Calculated properties

CsAuSe (Cmcm, No. 63), (001) in-plane biaxial strain of +2.25%, no out-of-plane cell relaxation by r2SCAN (remark: without LO-TO splitting) -> top optical phonon 226 cm-1
Ge2SnSe2Te (Imm2) by PET-MAD-S 1.6 (machine-learned potential) (remark: without LO-TO splitting) -> top optical phonon 180 cm-1
Sb2RuFeO6 (R3, No. 146) by PET-OMat-S (machine-learned potential) (remark: without LO-TO splitting) -> top optical phonon 625 cm-1
In2AlGaP3As (Pmm2, No. 25), P = 3 GPa by PBE (remark: without LO-TO splitting) -> top optical phonon 405 cm-1
Ga7P4As3 (R3, No. 146), (0001) in-plane biaxial strain of -0.5% by PBEsol (remark: without LO-TO splitting) -> top optical phonon 374 cm-1
Sr2H2ClBr (P4mm), +4.5% shear strain between [110] and [001] by SevenNet-l3i5 (machine-learned potential) (remark: without LO-TO splitting) -> top optical phonon 1065 cm-1
MoW6Co (P-6m2, No. 187) by MACE-MPA-0 (machine-learned potential) (remark: without LO-TO splitting) -> top optical phonon 150 cm-1
rock-salt AgCl (Fm-3m), on the lattice of NaCl by PET-OMat-S (machine-learned potential) (remark: without LO-TO splitting) -> top optical phonon 72 cm-1; vs lab value: unstrained AgCl (Fm-3m): highest zone-centre phonon 105 cm⁻¹ (290 K, far-infrared reflection)
Ge3Si3N8 (R3) by SevenNet-l3i5 (machine-learned potential) (remark: without LO-TO splitting) -> top optical phonon 891 cm-1
bismuth monotelluride (Fm-3m, No. 225), (110) in-plane biaxial strain of +0.5% by PBE (remark: without LO-TO splitting) -> top optical phonon 90 cm-1; vs lab value: BiTe (P-3m1): highest zone-centre phonon 128 cm⁻¹ (film, Raman at room temperature)
Sb2Se2Te, sheet, in-plane strain: +3%, biaxial by r2SCAN (remark: without LO-TO splitting) -> top optical phonon 181 cm-1
TiSi5N8 (I-4, No. 82) by LDA (remark: without LO-TO splitting) -> top optical phonon 938 cm-1
hcp iridium (P6_3/mmc, No. 194), P = 10 GPa by r2SCAN (remark: without LO-TO splitting) -> top optical phonon 215 cm-1
Si3C (P-4m2, No. 115) by MACE-MPA-0 (machine-learned potential) (remark: doubtful: it relaxed to a cell whose proportions differ from the given one's by over 8%; without LO-TO splitting) -> top optical phonon 538 cm-1
CuLaO2 (R-3m, No. 166) by SevenNet-0+D3(BJ) (machine-learned potential) (remark: doubtful: it relaxed to a cell whose proportions differ from the given one's by over 8%; without LO-TO splitting) -> top optical phonon 371 cm-1; vs lab value: CuLaO2 (3-layer polytype, R-3m): highest zone-centre phonon 652 cm⁻¹ (powder, Raman)
Ti4C3Si (P63/mmc) by PET-MAD-S 1.6 (machine-learned potential) (remark: without LO-TO splitting) -> top optical phonon 668 cm-1
Ga2SeS, sheet by LDA (remark: without LO-TO splitting) -> top optical phonon 346 cm-1
TiHfO4 (Pnc2, No. 30) by PBEsol (remark: without LO-TO splitting) -> top optical phonon 799 cm-1
TaV4CN4 (P3m1) by MACE-MPA-0 (machine-learned potential) (remark: without LO-TO splitting) -> top optical phonon 484 cm-1
2H-SiGe, uniaxially strained by -2% along [1-100] by Tersoff (force field) (remark: without LO-TO splitting) -> top optical phonon 460 cm-1; vs lab value: Si0.5Ge0.5 (diamond-type random alloy, Fd-3m): highest zone-centre phonon 490 cm⁻¹ (film, 300 K, Raman scattering)
CaPd2P2 (I4/mmm, No. 139), (001) in-plane biaxial strain of +2% by PBEsol (remark: without LO-TO splitting) -> top optical phonon 439 cm-1
WHf2SiO8 (Imm2, No. 44) by PET-OMat-S (machine-learned potential) (remark: without LO-TO splitting) -> top optical phonon 806 cm-1
hcp magnesium (P6_3/mmc, No. 194), (0001) in-plane biaxial strain of -1% by EAM (force field) (remark: without LO-TO splitting) -> top optical phonon 322 cm-1; vs lab value: unstrained Mg (hcp, P63/mmc): highest zone-centre phonon 7.23 THz, or 241 cm⁻¹ (290 K, Γ3+ mode, from force-constant fit to measured phonon data)
InGaSe2, sheet by r2SCAN (remark: without LO-TO splitting) -> top optical phonon 269 cm-1